Stillinger-Weber (force field) predicts that ordered HgS₀.₄Se₀.₆ [Imm2, No. 44] (remark: without LO-TO splitting) has a maximum zone-center phonon frequency (no LO-TO splitting) of 337 cm^-1.
GAM gives Au1 Ga2 Sr1 Zn1 [I4̄m2, No. 119] an average volume per atom of 23 Å³ per atom.
optB86b-vdW gives Cu2 S1 Te2 [C2/m, No. 12] (on the lattice of Ag2Te2S) a calculated E_gap of 0.0 eV.
rev-vdW-DF2 gives GeInSbSe [P3m1] (on the lattice of GeGaSbSe) a lowest zone-center optical phonon frequency (negative if imaginary) of 41.08 cm^-1.
MS1 predicts that Ag1 Mo6 Ni1 [Pm3̄, No. 200] has an average volume per atom of 15 Å³ per atom.
DFT-LDA predicts that Ba4 Pd1 Pt1 Sr6 [C2/m, No. 12] (remark: doubtful: it includes the strain energy of another functional's geometry) has a heat of formation of -0.2 eV atom⁻¹.
HSE06 hybrid DFT gives Ag2 Au1 F6 Li3 [C2/m, No. 12] a heat of formation of -2.0 eV atom⁻¹.
r2SCAN meta-GGA predicts that lutetium pyrosilicate [C2/m, No. 12] (-3% biaxial strain in the (100) plane) has a length of lattice vector a of 6.887 angstrom, a b-axis lattice constant of 8.566 angstrom, a c-axis lattice parameter of 4.586 angstrom, a D_calc of 6.469 g/cm³, a mean NN distance of 1.720 angstrom and a shortest bond length from Si to its first coordination sphere of 1.610 angstrom. In the lab, Lu2Si2O7 (C2/m) shows a = 6.762, b = 8.835, c = 4.711 Å (293 K, X-ray diffraction, on the paper's own axes). In the lab, unstrained Lu2Si2O7 (thortveitite type, monoclinic, C2/m) shows a density of 6.23 g/cm³.
optPBE-vdW predicts that Ba2 O1 [P4/nmm, No. 129] has a calculated E_gap of 0.0 eV.
r2SCAN meta-GGA gives Mg6In2O [P4/mmm] a phonon-limited in-plane resistivity ρab at 300 K of 17.39 micro-ohm cm, a c-axis resistivity due to electron-phonon scattering at 300 K of 16.39 micro-ohm cm, an electron-phonon mass enhancement parameter λ of 0.513 and an electron mean free path at 300 K of 8.918 nm.
HSEsol predicts that CaZr2TeO8 [Cmmm] (-1.5% biaxial strain in the (001) plane) has a calculated E_gap of 4.3 eV.
PET-MAD-S 1.6 (machine-learned potential) predicts that Au2 Mg1 Sn1 Zn1 [P3m1, No. 156] has a heat of formation of -0.3 eV atom⁻¹.